DFT results

GGA-PBEsol predicts that Pd (Fm-3m) has a unit-cell edge length a of 3.879 Å, a calculated density of 12.12 g/cm^3 and a nearest-neighbor distance averaged over all atoms of 2.743 Å. Experimentally, Pd (Fm-3m) has a = 3.888 Å (face-centred cubic, 300 K, x-ray diffraction) and a density of 12 g/cm³ (near STP).